First-principles data

LaBa₃O₄ (space group C2/m); PBEsol; average volume per atom: 19 Å³/atom
Ga₂In₃P₃As₂ (space group Imm2), -1% biaxial strain in the (001) plane; r2SCAN; average volume per atom: 24 Å³/atom
In₃AsSb₂ (space group P6₃mc); PBEsol; average volume per atom: 32 Å³/atom
Li2CdSnSe4 (space group I-42m); SevenNet-l3i5 (machine-learned potential); average volume per atom: 27 Å³/atom; vs experiment: Li2CdSnSe4 (Pna21): volume 25.80 Å³/atom (293 K, diffraction)
Hg₂LiBSe₄ (space group I4̄); HSE06; average volume per atom: 23 Å³/atom
IrOCl (space group P3m1); vdW-DF-C09 (remark: doubtful: it relaxed to a cell whose proportions differ from the given one's by over 8%); average volume per atom: 14 Å³/atom
Ni₃Co (space group R3̄m), +0.8% biaxial strain in the (0001) plane; PBEsol; average volume per atom: 11 Å³/atom
Zn2Ga2S5 (space group P-3m1); PET-OMAD-S+D3(BJ) (machine-learned potential); average volume per atom: 18 Å³/atom
Cu₅Co (space group P4/mmm), +1.5% uniaxial strain along [001]; MEAM (force field); average volume per atom: 12 Å³/atom
Al₂GaN₃ (space group P3̄m1), at 6 GPa; SevenNet-0 (machine-learned potential); average volume per atom: 8 Å³/atom
Ir₆SiGe (space group I4̄2m), +2.25% uniaxial strain along [001]; PBEsol; average volume per atom: 14 Å³/atom
Zn₃Ni₂PtZr₃ (space group P6̄2m); AM05; average volume per atom: 16 Å³/atom
Co3Pt6CuNi2 (space group C2/m); PBEsol; average volume per atom: 13 Å³/atom
Cd₂BeTe₃ (space group P3m1); PET-MAD-S 1.6 (machine-learned potential); average volume per atom: 31 Å³/atom
NbMoCuAl5 (space group Pmm2); PBEsol; average volume per atom: 15 Å³/atom
GaB₂N₂P (space group P3m1); vdW-DF3-opt2; average volume per atom: 11 Å³/atom
VZr₂N (space group Immm); mBEEF; average volume per atom: 16 Å³/atom
PtZr₂ (space group Immm); PET-OMat-S (machine-learned potential); average volume per atom: 20 Å³/atom
PbAlO₃ (space group P3̄1m), +1% uniaxial strain along [11-20]; PBEsol; average volume per atom: 15 Å³/atom
Al₇InN₅AsP₂ (space group Pm), -1% uniaxial strain along [010]; PET-OMAD-S (machine-learned potential); average volume per atom: 14 Å³/atom
NbGaO₄ (space group I4̄); r2SCAN; average volume per atom: 25 Å³/atom; vs experiment: NbGaO4 (C2): volume 12.59 Å³/atom (diffraction)
Hf₄CN₃ (space group Cmmm); PBEsol; average volume per atom: 12 Å³/atom
Au₂K₆IBr₃ (space group C2); HSE06; average volume per atom: 40 Å³/atom
Ni₂C (space group I4/mcm), at 8 GPa; LDA; average volume per atom: 8 Å³/atom